PBEsol gives L12 FePd₃ (Pm3̄m) (P = 5 GPa) a lowest optical phonon frequency at Γ (imaginary shown as negative) of 143.7 1/cm.

r²SCAN predicts that Ti2PtAl5 (Cmmm) has an enthalpy of formation of -0.7 eV atom⁻¹.

PBEsol gives MgY₃C (Pm3̄m) a D(E) averaged from about 0.2 eV below to about 0.2 eV above E_F of 1.387 states/eV per atom, a Hill-averaged shear modulus G_H of 34.34 GPa, a Hill-averaged Young's modulus of 88.36 GPa, a c11 of 101.9 GPa, a c12 of 52.45 GPa and a c44 of 42.80 GPa.

r²SCAN gives TiRh₃ (Pm3̄m) a lattice parameter along the a axis of 3.821 Å, a D_calc of 10.62 g/cm3 and a mean NN distance of 2.702 Å. When it is measured, a = 3.845 Å (annealed at 600 to 900 C) and the density is 10.51 g/cm³.

LDA gives InSb₃Se₄Te₂ (R3m) an atomic volume of 27 A^3/atom.

rigid-ion Morse (force field) gives zinc silicate (I4̄2m) (P = 6 GPa) an atomic volume of 12 A^3/atom. In experiments on Zn2SiO4 (R-3) at ambient pressure, the volume is 12.42 Å³/atom (diffraction).

LDA predicts that hafnium germanate (I4₁/amd) has a c33 of 486.1 GPa, a c44 of 94.41 GPa, a highest phonon frequency at q = 0 for the cell used in the calculation of 916.6 1/cm, a Voigt-Reuss-Hill Poisson ratio ν_VRH of 0.319, a longitudinal wave speed c_L in a polycrystal of 6.770 km/s and a shear sound speed (polycrystalline) of 3.488 km/s.

LDA gives Ag₃In₃Te₅Se (Cm) an atomic volume of 25 A^3/atom.

HSE06 predicts that In₄NAs₃ (R3m) has a D(E) averaged from about 0.2 eV below to about 0.2 eV above E_F of 0.057 states/eV per atom.

r²SCAN+D3(BJ) predicts that ClF3 (Cmc21) (remark: doubtful: it relaxed to a cell whose proportions differ from the given one's by over 8%) has an atomic volume of 15 A^3/atom. Measurements on ClF3 (P21/c) find a volume of 16.09 Å³/atom (diffraction).

r²SCAN gives MgSbSe₂Br (C2/m) a m_e* of 0.34 mₑ.

HSE06 gives NiAs-type titanium monosulfide ((101̄0)-plane biaxial strain: -1.6%) a lowest optical phonon frequency at Γ (imaginary shown as negative) of 264.0 1/cm.

GAM gives LaYNi₄In₂ (P6̄m2) an enthalpy of formation of -0.3 eV atom⁻¹.

PBEsol predicts that Cd₃Zn₂Se₂Te₃ (R3m) ((0001)-plane biaxial strain: +0.75%) (remark: without LO-TO splitting) has an ω_max(Γ) of 216 1/cm.

HSE06 predicts that Hf₃CN₂ (I4/mmm) has a calculated band gap of 0.0 eV.

r²SCAN gives Cs2Na2Cd2Te3Se (C2) a calculated direct band gap of 1.712 eV.